PBE0 predicts that AlBN2 [P3m1] has a theoretical smallest direct gap of 7.196 eV.

HSE06@PBE predicts that ordered GaTe₀.₂₅Se₀.₇₅ [P3m1, no. 156] (+2.25% uniaxial strain along [11-20]) (remark: doubtful: the step to a band edge, which was taken from another method's bands, may not hold here) has a theoretical smallest direct gap of 0.469 eV.

GW (G0W0@PBE) predicts that In2GaAlO6 [P-6m2] (+2% biaxial strain in the (0001) plane) has a theoretical smallest direct gap of 3.146 eV.

GGA-PBEsol predicts that MgCdSnGeO6 [R3] (+1% uniaxial strain along [1-100]) has a theoretical smallest direct gap of 1.616 eV.

HSE predicts that CuGaO2 [P63/mmc] (on the lattice of CuAlO2) has a theoretical smallest direct gap of 3.671 eV. When unstrained CuGaO2 (Pna21) is measured, the band gap is 1.47 eV (powder, diffuse reflectance absorption edge).

PBE0@PBE gives a two-dimensional (2D) nanosheet of GaS (gallium(II) sulfide) a theoretical smallest direct gap of 4.136 eV.

HSE gives Ba₃Zr₂TiO₉ [P4/mmm, no. 123] (-0.5% uniaxial strain along [110]) a theoretical smallest direct gap of 3.444 eV.

WC predicts that La₂YScO₆ [P3m1, no. 156] has a theoretical smallest direct gap of 3.294 eV.

rSCAN gives KNbO3 [Amm2] a theoretical smallest direct gap of 3.375 eV.

PBE+D3(BJ) predicts that WSSe [P3̄m1, no. 164] has a theoretical smallest direct gap of 1.713 eV. In experiments on WSSe (alloy, P63/mmc), the optical gap is 1.77 eV (1 layer, micro-photoluminescence peak).

GLLB-SC gives NaLi₂H₃ [P3̄m1, no. 164] (-1% uniaxial strain along [11-20]) a theoretical smallest direct gap of 7.583 eV.

GW (G0W0@PBE) predicts that 3R-MoSSe has a theoretical smallest direct gap of 2.064 eV.

HSE06@PBE gives S (sulfur) [P3₂21, no. 154] a theoretical smallest direct gap of 3.575 eV.

revPBE predicts that ordered Sr₀.₅Ca₀.₅SnO₃ [I4̄2m, no. 121] has a theoretical smallest direct gap of 2.205 eV.

HSEsol predicts that SrTiO3 [P4mm] (at 3 GPa) has a theoretical smallest direct gap of 3.606 eV. When SrTiO3 (Pm-3m) at ambient pressure is measured, the smallest direct gap is 3.74 eV (photoelectrolysis quantum efficiency).

HSE06@PBE gives cubic gallium nitride (+2.4% biaxial strain in the (001) plane) a theoretical smallest direct gap of 2.713 eV. In experiments on unstrained GaN (cubic, F-43m), the band gap is 3.23 eV (300 K).